When LaAg3Si2 (Cmmm) is calculated with r²SCAN (remark: doubtful: the k-mesh, or the interpolation on it, may be too coarse), the lattice constant a is 5.486 Å and the lattice constant b is 9.656 Å.

We ran r²SCAN on KYSe2 (R3m) and found that its volume is 29.3 Å³ per atom.

When Li2GeSe3 (Cc) is calculated with GGA-PBEsol (remark: doubtful), the mean electron effective mass is 0.35 electron masses.

We ran AM05 on L12 NbCo3 (Pm-3m) and found that its density of states within about 0.4 eV of the Fermi level is 1.140 states/eV per atom.

When Cd3ZnSe3Te (Cm) (+0.75% uniaxial strain along [100]) is calculated with HSE (remark: without LO-TO splitting), the highest zone-center phonon frequency is 189 cm⁻¹.

We ran GGA-PBEsol on B2 NiMn (+3% uniaxial strain along [111]) and found that its lowest optical phonon at the zone centre (negative if imaginary) is 231.4 cm⁻¹.

We ran LDA on InGa3P3Sb (P3m1) (+1.6% biaxial strain in the (11-20) plane) and found that its computed band gap is 0.00 eV.

We ran LDA on CuGeP2 (I-42d) (+1% biaxial strain in the (001) plane) and found that its volume is 18.1 Å³ per atom.

We ran r²SCAN on Mg3BeAs2O (P4/mmm) and found that its formation energy is -0.87 eV per atom.

We ran PBEsol+DMFT on ε-Co3N and found that its largest lasting moment of a d shell in the paramagnet is 0.567 μB, its largest instantaneous moment of a d shell is 1.577 μB and its mass enhancement of the quasiparticles is 2.172.

When ZnTeO4 (P2/c) is calculated with MACE-MPA-0 (machine-learned potential) (remark: without LO-TO splitting), the highest zone-center phonon frequency is 693 cm⁻¹.

We ran HSE on FeIr2Cd3 (P4/mmm) (on the lattice of FeIr2Al3) and found that its computed band gap is 0.00 eV.

When Li2HfWO6 (R-3) is calculated with r²SCAN, the volume is 10.7 Å³ per atom.

When Ti2MoGa (P4/mmm) is calculated with rev-vdW-DF2, the volume is 15.6 Å³ per atom.

When PbMn2I6 (C2/m) is calculated with rVV10, the net magnetic moment is 1.11 μB per atom.

Experimentally, unstrained TiN (rock-salt (B1), Fm-3m) has a band gap of 0 eV (a metal, no gap). We ran HSE on TiN (-1.2% biaxial strain in the (111) plane) and found that its computed band gap is 0.00 eV.

When Hg2Zn6S5Se3 (P3m1) is calculated with PET-OMat-S (machine-learned potential), the shear modulus (Hill average) is 25.20 GPa, the Young's modulus (Hill average) is 66.02 GPa, the elastic constant C11 is 89.11 GPa, the elastic constant C12 is 42.32 GPa, the elastic constant C13 is 36.12 GPa and the elastic constant C33 is 115.1 GPa.

We ran MS2 on LiAgGa2Te4 (I-4) (remark: doubtful: it includes the strain energy of another functional's geometry) and found that its formation energy is -0.45 eV per atom.

When BiSeBr (P63mc) (+0.75% biaxial strain in the (0001) plane) is calculated with r2SCAN+D3(BJ), the volume is 32.0 Å³ per atom.

We ran r²SCAN on K4IBrCl2F4 (Amm2) and found that its static dielectric constant is 7.1.

When Ga2S3 (Cc) is measured, the volume is 21.34 Å³/atom (294 K, diffraction). We ran TM on Ga2S3 (R-3c) (remark: doubtful: the cell isn't fully relaxed) and found that its volume is 18.0 Å³ per atom.

We ran HSE on Cs2NaAlBr6 (Fm-3m) (remark: without LO-TO splitting) and found that its highest zone-center phonon frequency is 277 cm⁻¹.

When Li3H2F (Immm) is calculated with PBE0-1/3+SOC, the elastic Debye temperature is 923.0 K.

When B3Sb2P (Cmc21) is calculated with r2SCAN-L, the energy of mixing from BP and BSb in the P63mc structure is 43.62 meV/atom.

When Ba2CuO2F2 (I4/mmm) (+5.4% shear strain between [110] and [001]) is calculated with r²SCAN (remark: without LO-TO splitting), the highest zone-center phonon frequency is 529 cm⁻¹.

Measurements on ZnO (P63mc) find a highest zone-centre phonon of 552 cm⁻¹ (the silent B1 mode, at 10 K, by inelastic neutron scattering, on a single crystal). When ZnO (P3m1) (+2.4% biaxial strain in the (0001) plane) is calculated with PET-OMat-S (machine-learned potential) (remark: without LO-TO splitting), the highest zone-center phonon frequency is 504 cm⁻¹.

When VMo (P4/mmm) (3 + 3 superlattice) is calculated with GGA-PBEsol, the resistivity at 300 K is 9.9 μΩ cm.

We ran r²SCAN on TaRu3B (Pm-3m) and found that its resistivity at 300 K is 16.8 μΩ cm.

When Tl2Se (P-3m1) is calculated with GGA-PBEsol, the density of states within about 0.2 eV of the Fermi level is 0.082 states/eV per atom.

We ran GGA-PBEsol on SiCN2 (Pmn2_1) (+2% biaxial strain in the (001) plane) and found that its volume is 9.1 Å³ per atom.

When MoAlSi (Fdd2) is calculated with LDA, the volume is 13.9 Å³ per atom.

When La2Y4SnSiC2 (I4/mmm) is calculated with PET-MAD-S 1.6 (machine-learned potential), the elastic Debye temperature is 357.0 K.